First-principles data

Within r2SCAN, LaPtSi [#109] is found to have a volume of 22.2 Å³ per atom. Cs2V2I3Br3 [P-6m2] (1 + 1 superlattice) was studied in PBEsol, where its volume equals 35.0 Å³ per atom. CuAgPdSn [#4] (superlattice, 2/2 stacking) was studied in LDA, where its DOS within ~0.4 eV of E_F equals 0.349 states/eV per atom. Within HSE06@PBE, BaSrHfZrO6 [#216] (superlattice, 1/1 stacking) is found to have a calculated E_gap of 5.29 eV. Within PET-OMAD-S (machine-learned potential), In [#139] (remark: doubtful) is found to have a volume of 25.6 Å³ per atom. In experiments on it, the volume is 26.14 Å³/atom (diffraction). Within PW91, Y2PtAuZn2 [#99] (superlattice, 1/1 stacking) is found to have a DOS within ~0.4 eV of E_F of 0.414 states/eV per atom. Within PBEsol, HfZrO4 [#51] (superlattice, 2/2 stacking) is found to have a theoretical density of 6.602 g/cc, a mean nearest-neighbour distance of 2.057 Å, an a-axis lattice constant of 3.986 Å, a cell length b of 3.986 Å, a unit-cell parameter c of 10.57 Å and an average distance between Zr and its 6 nearest neighbours of 2.092 Å. In2GaAlP4 [#25] was studied in GLLB-SC, where its directional harmonic mean hole mass ⟨1/m_h*⟩⁻¹ equals 0.267 m_e. Within PBEsol, SnSiO4 [#216] is found to have a volume of 22.4 Å³ per atom. Within PBEsol, MnCuCdIn [#99] is found to have a magnetic moment per atom of 0.82 Bohr magnetons per atom. A freestanding sheet of GeScSbSe4 (bilayer, parallel stacking, Se over Sc) was studied in PBE+D3(BJ) (remark: doubtful), where its electron affinity χ equals 4.84 eV. Within LDA, Mn2Cd2AsPI2 [P3m1] (2 + 2 superlattice) (remark: doubtful: differences from other cells or methods may come from unequal k-meshes, smearings or other settings) is found to have a DOS within ~0.4 eV of E_F of 0.551 states/eV per atom, a spin polarization around the Fermi energy of -17.33 % and a largest local magnetic moment (spin contribution) of 3.784 Bohr magnetons. NaAgSe [#129] (superlattice, 1/1 stacking) was studied in r2SCAN, where its E_f equals -0.67 eV atom⁻¹. CoTa2 [#225] was studied in SevenNet-0 (machine-learned potential), where its volume equals 17.2 Å³ per atom. As measured, CoTa2 (I4/mcm) has a volume of 15.49 Å³/atom (diffraction). A freestanding sheet of InSe (bilayer, parallel stacking, Se above a hollow site) was studied in HSE06, where its calculated E_gap equals 1.77 eV. PtPdTe2SeS [Pm] (2 + 2 superlattice) was studied in r2SCAN, where its calculated E_gap equals 0.00 eV.